First-principles data

As measured, unstrained TiO2 (anatase, I41/amd) has a smallest direct gap of 3.98 eV (experiment quoted from earlier work). When titanium(IV) oxide (space group Fm-3m, cubic) (lattice fixed to that of ZrO₂) is calculated with PBEsol, the calculated direct gap Eg,dir is 1.435 eV. We ran PET-MAD-S 1.6 (machine-learned potential) on TiMo₃N₄ (space group P-6m2, hexagonal) and found that its VRH shear modulus G is 173.0 GPa, its Young's modulus E in the Hill approximation is 424.4 GPa, its elastic stiffness c11 is 453.9 GPa, its elastic stiffness c12 is 159.9 GPa, its elastic stiffness c13 is 139.9 GPa and its elastic stiffness c33 is 545.0 GPa. When ZrTa₂C₃ (space group P-3m1, trigonal) is calculated with rev-vdW-DF2, the average DOS within approximately ±0.4 eV of the Fermi level is 0.288 states/eV per atom. We ran PET-MAD-S 1.6 (machine-learned potential) on AgZn₂InSe₄ (space group Pm, monoclinic) and found that its softest optical mode frequency at q = 0 (negative if unstable) is 17.58 1/cm. We ran PBEsol on lead niobate (space group R3, rhombohedral) (-1% (0001) biaxial strain) and found that its reciprocal of the direction-averaged inverse hole effective mass is 2.030 m_e. We ran PBEsol+U on 2H-copper(I) aluminate and found that its calculated bandgap energy is 2.35 eV. We ran r2SCAN on Mg₅S₄Se (space group R3m, rhombohedral) and found that its effective mass of electrons is 0.26 m_e. When a sheet of VOBr (+4% biaxial strain in its plane) is calculated with HSE06, the maximum local spin moment is 1.569 Bohr magnetons.